Computed values

According to HSE, monoclinic Na2PbCeSe4 (P2/m) has a calculated band gap Eg of 1.04 eV.
At the r2SCAN+rVV10 level, monoclinic SrLa3As4 (P2/c) shows a calculated band gap Eg of 0.00 eV.
According to HSE, tetragonal La2MoO5 (P4/m) has a calculated band gap Eg of 1.37 eV.
According to r²SCAN, orthorhombic Y4GaSn3 (Pmm2) has a calculated band gap Eg of 0.00 eV.
According to HSE, hexagonal AgCuGa2O4 (P-6m2) has a calculated band gap Eg of 1.64 eV.
According to r²SCAN, Sm2Ru3Sn5 (I-43m) (remark: 4f levels left out) has a calculated band gap Eg of 0.00 eV.
In experiments on CoTa2O6 (P42/mnm), the band gap is 3.22 eV (trirutile, powder, UV-Vis diffuse reflectance). According to HSE, trirutile CoTa2O6 has a calculated band gap Eg of 3.94 eV.
According to HSE, rhombohedral La2CoMnO6 has a calculated band gap Eg of 2.44 eV.
At the r2SCAN+rVV10 level, Fr2HCl (R-3m) shows a calculated band gap Eg of 3.04 eV.
At the r²SCAN level, orthorhombic MnCu4Au (Pmmm) shows a calculated band gap Eg of 0.00 eV.
At the r²SCAN level, Ba2Pt2In3 (C2/m) shows a calculated band gap Eg of 0.00 eV.
At the HSE level, tetragonal SmPoCl (P4/nmm) (remark: 4f levels left out) shows a calculated band gap Eg of 0.77 eV.
According to HSE, BaYbPBr (R3m) has a calculated band gap Eg of 0.97 eV.
According to HSE, cubic ordered RbIn0.5Ga0.5Br3 (Fm-3m) has a calculated band gap Eg of 1.21 eV.
According to r2SCAN+rVV10, orthorhombic ZrI2Cl (Amm2) has a calculated band gap Eg of 0.22 eV.
At the HSE level, FrPaB2O6 (Pmn21) shows a calculated band gap Eg of 5.21 eV.
At the HSE level, orthorhombic ordered Hf0.5Zr0.5AsS (Imm2) shows a calculated band gap Eg of 0.00 eV.
According to r²SCAN, tetragonal LaSc2Pd3 (P4/mmm) has a calculated band gap Eg of 0.00 eV.
At the r²SCAN level, tetragonal TaCo2Ni (I-4m2) shows a calculated band gap Eg of 0.00 eV.
At the r²SCAN level, Sc5Rh6Al (Immm) shows a calculated band gap Eg of 0.00 eV.
At the HSE level, MgGaBi (Pnma) shows a calculated band gap Eg of 0.00 eV.
At the HSE level, monoclinic MnRh2Te2Se2 (C2/m) shows a calculated band gap Eg of 0.00 eV.
At the HSE level, triclinic C9H13AgBr2N4S (P-1) shows a calculated band gap Eg of 4.14 eV.
At the r²SCAN level, Mg2Pd3Zn (Cmmm) shows a calculated band gap Eg of 0.00 eV.